mBEEF run on RhNiZn2 [Fm-3m] finished: volume = 13 Å³/atom
EAM (force field) run on AgPt [P4/mmm], (3+3) SL finished: volume = 16 Å³/atom
HSE06 run on Ba4Pd3PtTe4 [C2] finished: volume = 29 Å³/atom
PET-MAD-S 1.6+D3(BJ) (machine-learned potential) run on Cd4HgSTe4 [R3m] finished: volume = 33 Å³/atom
r2SCAN run on Be2Zn2TeSe3 [Pm] finished: volume = 21 Å³/atom
LDA run on Ga2AlN2As [P3m1], at 2 GPa finished: volume = 14 Å³/atom
r2SCAN run on alpha-Sn, +1% biaxial strain parallel to (110) finished: volume = 36 Å³/atom; vs expt.: unstrained Sn (Fd-3m): volume = 34.19 Å³/atom (diffraction)
PBEsol run on In4N2PSb [P3m1], -2% biaxial strain parallel to (0001) finished: volume = 21 Å³/atom
PBEsol run on Ni3B [R-3c] finished: volume = 10 Å³/atom; vs expt.: Ni3B (Pnma): volume = 9.48 Å³/atom (293 K, diffraction)
rMS-RPBEl run on TiRhCuGa [F-43m] finished: volume = 14 Å³/atom
r2SCAN run on V2Ir3In [P4/mmm] finished: volume = 15 Å³/atom
r2SCAN+D3(BJ)-ATM run on AlTaO4 [F-43m] finished: volume = 24 Å³/atom; vs expt.: AlTaO4 (C2/m): volume = 11.73 Å³/atom (diffraction)
HSE06 run on Sr2SnO4 [Pbam] finished: volume = 15 Å³/atom
LDA run on CaZnO2 [Cmcm] finished: volume = 12 Å³/atom
PET-MAD-S 1.6 (machine-learned potential) run on MoTa2W3 [P4/mmm] finished: volume = 16 Å³/atom
LDA run on ordered Zr0.5Ti0.5B2 [P6/mmm], (1+1) SL finished: volume = 9 Å³/atom
HSE06 run on CaHfF6 [C2/m] finished: volume = 19 Å³/atom
HSE06 run on ordered Si1.5Ge0.5C [I-4m2], -3% biaxial strain parallel to (100) finished: volume = 13 Å³/atom
PBEsol run on Y3ZrSn2 [P-4m2] finished: volume = 27 Å³/atom
PBEsol run on YAgOTe [R-3m] finished: volume = 20 Å³/atom
r2SCAN run on TaNi2Si2 [Fmmm] finished: volume = 13 Å³/atom
HSE06 run on Ba2N2Cl [C2/c] finished: volume = 24 Å³/atom
r2SCAN+rVV10 run on SiTe [P63/mmc] finished: volume = 25 Å³/atom
r2SCAN run on TiHfWC3 [Imm2] finished: volume = 11 Å³/atom